| compound | symmetry | case | theory | remark | result | experiment |
|---|---|---|---|---|---|---|
| β-Co | - | neutral H in an interstitial position (H(i)), 27-atom supercell | LAK | - | density of states within about 0.4 eV of the Fermi level 0.584 states/eV per atom; spin polarisation near the Fermi level -64.79 %; net spin moment of the cell 49.47 μB; largest spin moment on one atom 1.913 μB | - |
| trigonal Al3 Ga1 In2 P6 | #157 | - | PET-MAD-S 1.6 (machine-learned potential) | - | volume 22 Å³/atom | - |
| GeSi3 | P-4m2 | Ga substituting for Ge, 1 in 8 | PET-MAD-S 1.6 (machine-learned potential) | - | substitution energy 0.2 eV | - |
| hexagonal Ag1 Ca1 Ge1 | #189 | In-for-Ag substitution (InAg), 16.7% In substitution | r²SCAN | - | density of states within about 0.4 eV of the Fermi level 0.426 states/eV per atom | - |
| karrooite (MgTi2O5) | - | (001) surface plane, t_film = 15.0 Å | PBEsol | - | surface energy 1.3 J/m2 | - |
| trigonal In2 Sb3 (10-11) surface | #164 | t_film = 14.3 Å | PBE | - | density of states within about 0.2 eV of the Fermi level 0.329 states/eV per atom | - |
| InGaPAs | Pmm2 | neutral P-on-As antisite, 32-atom cell, from the pure elements | LDA | doubtful: it includes the strain energy of another functional's geometry | formation energy 0.0 eV | - |
| cubic ZnS (110) surface | - | t_film = 17.1 Å | PBEsol | - | theoretical band gap 2.3 eV | bulk ZnS (F-43m): band gap 3.7 eV (295 K, optical transmission) |
| hcp Ru (10-10) surface | - | t_film = 7.1 Å | PBEsol | - | density of states within about 0.2 eV of the Fermi level 1.455 states/eV per atom | - |
| trigonal C3 Nb1 Ta2 (10-10) surface | #164 | t_film = 8.2 Å | PBEsol | - | density of states within about 0.2 eV of the Fermi level 0.368 states/eV per atom | - |
| monoclinic Al2 Ga1 N3 | #8 | neutral vacant N site (VN) (site 3 of 6), 36-atom supercell | r²SCAN | - | mean outward shift of the defect site's first shell of neighbours -0.028 Å; largest shift of a host atom 0.092 Å | - |
| orthorhombic Mg1 Mo1 O4 | #63 | - | HSEsol | - | theoretical band gap 5.4 eV | Mg1 Mo1 O4 (C2/m): optical gap 4.97 eV (the energy at which the edge's Urbach tails converge, from 100 to 500 K, by optical absorption, on a single crystal) |
| fluorite-type CoSi2 (110) surface | - | t_film = 9.4 Å | RPBE | - | density of states within about 0.2 eV of the Fermi level 0.558 states/eV per atom | - |
| KCrS2 | R-3m | Sr substituting for K, 1 in 7 | r²SCAN | - | net spin moment of the cell 22 μB; largest spin moment on one atom 3.223 μB | - |
| Ni2Cu5 | C2/m | (100) surface, 4.1 Å film | PBE | doubtful: it includes the strain energy of another functional's geometry | surface energy 1.7 J/m2 | - |
| trigonal Nb1 S3 Te1 W1 | #156 | Se-for-S substitution (SeS) (site 1 of 3), substitution level 1/12 | LDA | doubtful | density of states within about 0.4 eV of the Fermi level 0.503 states/eV per atom | - |